Computed values

At the DFT-PBE level, LuIn2GaO6 (P-6m2, hexagonal) (remark: doubtful) shows a mean distance d_avg of the 5 nearest atoms from the Lu site of 2.117 Å.
At the DFT-PBE level, HfIn (Pm-3m, cubic) (remark: without LO-TO splitting) shows a highest phonon wavenumber at q = 0 (without LO–TO splitting) of 140 cm-1.
According to MACE-MPA-0 (machine-learned potential), ZrNb2CN2 (I4/mmm, tetragonal) ((110) plane strained biaxially by +1.5%) has an average volume per atom of 11.9 Å³/atom.
According to DFT-PBE, ZrHfO4 (P-4m2, tetragonal) (+3.6% [110] uniaxial strain) (remark: without LO-TO splitting) has a highest phonon wavenumber at q = 0 (without LO–TO splitting) of 615 cm-1.
According to DFT-PBEsol, Tl3GeF7 (P4/mbm, tetragonal) has an average volume per atom of 17.0 Å³/atom.
According to DFT-PBEsol, Cu4InBi (F-43m) has an average volume per atom of 15.7 Å³/atom.
At the PBE+U level, KCo4BiO7 (Cmc21, orthorhombic) shows an average volume per atom of 13.8 Å³/atom.
According to r2SCAN+D3(BJ), In2PAs (P-4m2, tetragonal) has an average volume per atom of 26.7 Å³/atom.
According to DFT-r2SCAN, ScSiGeNbO8 (I-4m2, tetragonal) has a theoretical direct band gap of 3.759 eV.
At the Tersoff (force field) level, 4H-germanium ((0001) biaxial strain, ε∥ = +4.5%, ε⊥ = 0) shows an E_strained − E_unstrained of 50.15 meV/atom and an average in-plane stress (tensile positive) of 7.120 GPa.
In experiments on LiC6 (P6/mmm), the highest zone-centre phonon is 1595 cm⁻¹ (Raman). At the GFN1-xTB (tight binding) level, LiC6 (P6/mmm) (remark: without LO-TO splitting) shows a highest phonon wavenumber at q = 0 (without LO–TO splitting) of 1396 cm-1.
When Lu2O3 (Ia-3) is measured, the Young's modulus is 178 GPa (ceramic). When Lu2O3 (Mn2O3 type, Ia-3) is measured, the shear modulus is 69.31 GPa (polycrystal, 293 K, 96% dense, resonance). According to DFT-r2SCAN, lutetium sesquioxide (P-4m2, tetragonal) has a G_VRH of 49.07 GPa, a VRH Young's modulus of 130.5 GPa, a C11 of 212.0 GPa, a C12 of 127.6 GPa and a C13 of 57.96 GPa.